Simulation summary

orthorhombic CdZnSeS [Pmm2, No. 25] (ε_biax = -3% in the (001) plane, all other strains zero) was studied in GW (G0W0 from PBE), where its theoretical lowest direct band-gap energy E_dir equals 1.795 eV. In experiments on Cd0.5Zn0.5S0.5Se0.5 (wurtzite, P63mc), the band gap is 2.43 eV (film, 300 K, optical transmission). α-BeO ([0001] axis strained uniaxially by -0.8%) was studied in HSE06@PBE, where its theoretical lowest direct band-gap energy E_dir equals 9.537 eV. Experimentally, unstrained BeO (P63mc) has a band gap of 10.5 eV (300 K, average over anisotropy). alpha-LiAlO2 was studied in r2SCAN, where its theoretical lowest direct band-gap energy E_dir equals 7.600 eV. orthorhombic SnGeO4 [Cmmm, No. 65] was studied in WC (remark: doubtful: the result may owe much to the strain of another method's geometry), where its theoretical lowest direct band-gap energy E_dir equals 0.551 eV. AlBN2 [P-6m2] (at 2 GPa) was studied in GW (G0W0 from LDA), where its theoretical lowest direct band-gap energy E_dir equals 3.660 eV. Within RPBE, rhombohedral Li2TaVO6 [R-3, No. 148] is found to have a theoretical lowest direct band-gap energy E_dir of 1.561 eV. Within GW (G0W0 from PBE), KTaO3 [Pm-3m] (+2% biaxial strain in the (001) plane, other dimensions held) is found to have a theoretical lowest direct band-gap energy E_dir of 3.697 eV. Measurements on unstrained KTaO3 (Pm-3m) find a smallest direct gap of 4.15 eV (295 K, spectroscopic ellipsometry). Mg4HfSnO8 [C2/m] was studied in rVV10, where its theoretical lowest direct band-gap energy E_dir equals 3.061 eV. rhombohedral CdCl2 [R-3m, No. 166] (under biaxial strain of +2% in the (0001) plane) was studied in HSE06@PBE, where its theoretical lowest direct band-gap energy E_dir equals 4.679 eV. When unstrained CdCl2 (R-3m) is measured, the band gap is 6.4 eV (single crystal, near-normal-incidence reflectance). Within PBEsol, hexagonal ZnS is found to have a theoretical lowest direct band-gap energy E_dir of 2.142 eV. In experiments on it, the band gap is 3.91 eV (2H, 2 K, gap at Gamma). monoclinic InAl3N4 [C2/m, No. 12] was studied in PBE, where its theoretical lowest direct band-gap energy E_dir equals 1.925 eV. rhombohedral Na2TaNbO6 [R-3, No. 148] was studied in r2SCAN, where its theoretical lowest direct band-gap energy E_dir equals 2.837 eV. α-Li2O (under biaxial strain of +1% in the (111) plane) was studied in WC, where its theoretical lowest direct band-gap energy E_dir equals 5.264 eV. Within HSE06@PBE, α-GeS (under biaxial strain of +3.6% in the (100) plane) is found to have a theoretical lowest direct band-gap energy E_dir of 2.145 eV. Experiment gives unstrained GeS (Pnma) a smallest direct gap of 1.6 eV (single crystal, room-temperature absorption). cubic GeSiO4 [F-43m, No. 216] was studied in HSEsol, where its theoretical lowest direct band-gap energy E_dir equals 6.243 eV. orthorhombic CaHf2O5 [Cmcm, No. 63] (under biaxial strain of +1.5% in the (001) plane) was studied in HSE06@PBE, where its theoretical lowest direct band-gap energy E_dir equals 6.327 eV. ZrSiC2 [P3m1] (-1.6% biaxial strain in the (0001) plane) was studied in HSE06@PBE, where its theoretical lowest direct band-gap energy E_dir equals 1.628 eV. Within HSE06, trigonal Ga3P2As [P3m1, No. 156] is found to have a theoretical lowest direct band-gap energy E_dir of 2.034 eV. Within r2SCAN0, tetragonal Sr3HfTi2O9 [P4/mmm, No. 123] (P = 16 GPa) is found to have a theoretical lowest direct band-gap energy E_dir of 4.720 eV. orthorhombic KAuO2 [Cmcm, No. 63] was studied in HSE06@PBE, where its theoretical lowest direct band-gap energy E_dir equals 3.648 eV. Within GW (G0W0 from PBE), trigonal AlYO3 [P3m1, No. 156] (P = 4 GPa) is found to have a theoretical lowest direct band-gap energy E_dir of 4.853 eV. tetragonal perovskite PbTiO3 was studied in GW (G0W0 from PBE), where its theoretical lowest direct band-gap energy E_dir equals 4.427 eV. Within optB88-vdW, Y2S2Se [P-3m1] is found to have a theoretical lowest direct band-gap energy E_dir of 1.879 eV. A 2D sheet of GeSe (biaxial in-plane strain ε = +0.75%) was studied in PBE, where its theoretical lowest direct band-gap energy E_dir equals 1.179 eV.